First-principles data

In the lab, LiTa3O8 (C2/c) shows a volume of 11.41 Å³/atom (diffraction). DFT-r2SCAN predicts that monoclinic LiTa$_{3}$O$_{8}$ (P2$_{1}$/c) has a volume of 11.4 Å³/atom. DFT-r2SCAN predicts that tetragonal Ta$_{5}$PtZn$_{2}$ (P-4m2) has a volume of 16.6 Å³/atom. DFT-r2SCAN predicts that Cu2ZnSiSe2S2 (C2) has a volume of 19.4 Å³/atom. r2SCAN+rVV10 gives 2H-SnS2 (P-3m1) a volume of 23.1 Å³/atom. When Ca2CuO2Br2 (I4/mmm) is measured, the volume is 18.52 Å³/atom (diffraction). r2SCAN+U+rVV10 gives tetragonal Ca$_{2}$CuO$_{2}$Br$_{2}$ (P4/mnc) a volume of 19.8 Å³/atom. DFT-r2SCAN predicts that monoclinic Ag$_{4}$MnRu$_{3}$(SO$_{4}$)$_{8}$ (C2/m) has a volume of 12.8 Å³/atom. When LiSbO3 (Pnna) is measured, the volume is 10.78 Å³/atom (diffraction). r2SCAN+rVV10 predicts that rhombohedral LiSbO$_{3}$ (R3c) has a volume of 10.2 Å³/atom. HSE06+D3 gives chalcopyrite-type CuPN$_{2}$ a volume of 9.3 Å³/atom. r2SCAN+rVV10 predicts that monoclinic CsPb$_{5}$ScO$_{12}$ (C2/m) has a volume of 16.1 Å³/atom. DFT-r2SCAN gives hexagonal Y$_{3}$CoSi$_{4}$ (P-62c) a volume of 20.4 Å³/atom. DFT-PBEsol predicts that orthorhombic K$_{2}$Co$_{3}$Ga$_{13}$ (Pmma) has a volume of 17.9 Å³/atom. r2SCAN+rVV10 gives rhombohedral CaTh$_{2}$N$_{3}$F (R-3m) a volume of 16.2 Å³/atom.